With DFT-PBEsol, we obtain for ZrSi5CGe5 (P3m1) a V/N of 20 Å^3/atom. With DFT-PBEsol, we obtain for Ag2CuInS4 (silver copper indium sulfide) (I-42m, #121) (+1.6% (001) biaxial strain) a V/N of 21 Å^3/atom. Calculations on Rb2SnH5F (I4mm, #107) (+0.75% strain applied along the [100] axis) with DFT-r2SCAN yield a V/N of 18 Å^3/atom. Calculations on bronze-phase TiO2 with DFT-r2SCAN yield a V/N of 12 Å^3/atom. Experiment gives TiO2 (P42/mnm) a volume of 10.38 Å³/atom (diffraction). With DFT (LDA), we obtain for NbMoS4 (niobium molybdenum sulfide) (P-3m1, #164) a V/N of 17 Å^3/atom. Calculations on V5Te4 (I4/m) with PET-OMat-S (machine-learned potential) yield a V/N of 21 Å^3/atom. With DFT-r2SCAN, we obtain for Ca2BiTaO6 (calcium bismuth tantalum oxide) (Fm-3m, #225) a V/N of 15 Å^3/atom. With PET-OMAD-S (machine-learned potential), we obtain for ordered Sn0.2Ge0.7Si0.1 (Cm, #8) a V/N of 25 Å^3/atom. With r2SCAN50, we obtain for antiperovskite Ca3SnO (Pm-3m, #221) (under 2 GPa) a V/N of 22 Å^3/atom. As measured, Ca3SnO (Pm-3m) at ambient pressure has a volume of 22.59 Å³/atom (diffraction). With DFT-r2SCAN, we obtain for Hf6NO (R-3, #148) (under 6 GPa) a V/N of 17 Å^3/atom. With DFT-PBEsol, we obtain for Ga4B3As7 (R3m, #160) a V/N of 19 Å^3/atom. With AM05, we obtain for Pb2AgCuS2F2 (P-4m2, #115) a V/N of 18 Å^3/atom. Calculations on In6N5As (P31m, #157) (-2.4% strain applied along the [11-20] axis) with BEEF-vdW yield a V/N of 18 Å^3/atom. Calculations on intermetallic Hf2MoPb (P4/mmm, #123) with OFR2 yield a V/N of 20 Å^3/atom. With rev-vdW-DF2, we obtain for ordered MoS0.5Te1.5 (P3m1, #156) (+1% (0001) biaxial strain) a V/N of 24 Å^3/atom. With PET-OMat-S (machine-learned potential), we obtain for Cu3AgIn5 (I-4m2) a V/N of 21 Å^3/atom. With DFT-PBEsol, we obtain for Li3GaN2 (lithium gallium nitride) (Ia-3, #206) (-1% (110) biaxial strain) a V/N of 9 Å^3/atom. In experiments on unstrained Li3GaN2 (Ia-3), the volume is 9.20 Å³/atom (diffraction). With DFT-r2SCAN, we obtain for intermetallic Ag6ZnGa (P-6m2, #187) (under 6 GPa) a V/N of 16 Å^3/atom. With DFT-r2SCAN, we obtain for ZnGeO3 (R-3c, #167) a V/N of 9 Å^3/atom. With HSE06+D3, we obtain for ZrTiSe2H2Br2 (R3m, #160) (-2.25% (0001) biaxial strain) a V/N of 17 Å^3/atom. Calculations on rhombohedral perovskite LaCuO3 (+0.5% (0001) biaxial strain) with vdW-DF-cx yield a V/N of 12 Å^3/atom. In the lab, unstrained LaCuO3 (R-3c) shows a volume of 11.54 Å³/atom (diffraction). Calculations on KIn2TiCl6 (R3) with DFT-PBEsol yield a V/N of 29 Å^3/atom. Calculations on 87R-SiC (R3m, #160) (+1.6% (0001) biaxial strain) with r2SCAN+D4 yield a V/N of 11 Å^3/atom. Measurements on unstrained SiC (R3m) find a volume of 10.36 Å³/atom (diffraction). With PET-OMat-S (machine-learned potential), we obtain for Y8P4TeSe3 (Imm2, #44) a V/N of 24 Å^3/atom.